Simulation summary

Sc₉ThN₁₀ [P4/m] by r²SCAN => shear modulus 139 GPa, Young's modulus 338 GPa
Zr₃Pb₂C₂ [R3̄m] by r2SCAN+rVV10 => shear modulus 70 GPa, Young's modulus 175 GPa
Mg₉Te₂Se₅S₂ [Pmn2₁] by r2SCAN+rVV10 => shear modulus 17 GPa, Young's modulus 45 GPa
Mg₅CdO₆ [C2/m] by r²SCAN => shear modulus 108 GPa, Young's modulus 265 GPa
Mg₈FeGa₈Al₇O₃₂ [C2] by r²SCAN => shear modulus 113 GPa, Young's modulus 286 GPa
LiBaSb [P6₃/mmc] by r2SCAN+rVV10 => shear modulus 26 GPa, Young's modulus 62 GPa
BaAgP [P6₃/mmc] by r2SCAN+rVV10 => shear modulus 37 GPa, Young's modulus 93 GPa
PdGeTeO₆ [P312] by r²SCAN => shear modulus 73 GPa, Young's modulus 190 GPa
MoPt₃ [C2/m] by GGA-PBEsol => shear modulus 136 GPa, Young's modulus 355 GPa
Ni₄Al₃Ge [Im3̄m] by r²SCAN => shear modulus 68 GPa, Young's modulus 181 GPa
TlPrS₂ [R3̄m] by r2SCAN+rVV10 => shear modulus 26 GPa, Young's modulus 66 GPa
Sc₃₃As₈S₃₂ [C2/m] by r2SCAN+rVV10 => shear modulus 42 GPa, Young's modulus 103 GPa
Sc₃Zr₆Ga₂Ge₆Te [Pmmn] by r2SCAN+rVV10 => shear modulus 64 GPa, Young's modulus 158 GPa
YbSnCl4 [P2/m] by r²SCAN => shear modulus 6 GPa, Young's modulus 16 GPa
ordered Hf₀.₂₅Ti₀.₇₅N [Cmmm] by r²SCAN => shear modulus 190 GPa, Young's modulus 467 GPa
Mn3WO6 [R-3] by r²SCAN => shear modulus 47 GPa, Young's modulus 127 GPa
ZrIn₃ [I4/mmm] by r²SCAN => shear modulus 55 GPa, Young's modulus 135 GPa
TaMo₇Ge₄Si₁₂ [P4/mmm] by r²SCAN => shear modulus 162 GPa, Young's modulus 381 GPa
Er₂ScNi₂ [R3̄] by r²SCAN => shear modulus 10 GPa, Young's modulus 29 GPa
MgAl28O42 [P3] by r²SCAN => shear modulus 137 GPa, Young's modulus 343 GPa
HgTe [P3221] by r2SCAN+rVV10 => shear modulus 14 GPa, Young's modulus 36 GPa [measured: HgTe (F-43m): shear modulus = 14.7 GPa, Young's modulus = 39.4 GPa (290 K, Hill average from single-crystal stiffnesses)]
Li₂Mg₃Hg₃SiS₉ [Cm] by r²SCAN => shear modulus 17 GPa, Young's modulus 46 GPa
CsZr₈Si₈Sb₄Te₄ [Cmmm] by r2SCAN+rVV10 => shear modulus 40 GPa, Young's modulus 98 GPa
Zr₁₃Hg₆N₈ [P3̄m1] by GGA-PBEsol => shear modulus 77 GPa, Young's modulus 199 GPa
LiSc₈(NH)(NH₂)₃F₂₀ [P1] by r²SCAN => shear modulus 32 GPa, Young's modulus 73 GPa
nickel(II) stannate [R3̄] by r2SCAN+U+rVV10 => shear modulus 84 GPa, Young's modulus 220 GPa
Fe₃Rh₂Al [P4/mmm] by r²SCAN => shear modulus 99 GPa, Young's modulus 255 GPa
Li₂MgB₄C₄ [P2₁/m] by r2SCAN+rVV10 => shear modulus 90 GPa, Young's modulus 228 GPa
RuSbS [Pbca] by r2SCAN+rVV10 => shear modulus 102 GPa, Young's modulus 249 GPa
HfTaCuAl3 [R3m] by r²SCAN => shear modulus 119 GPa, Young's modulus 284 GPa
In₂₇Bi₂₅O [P1] by r2SCAN+rVV10 => shear modulus 14 GPa, Young's modulus 37 GPa
Sr₃Mg₄ON₄ [C2/m] by r²SCAN => shear modulus 61 GPa, Young's modulus 148 GPa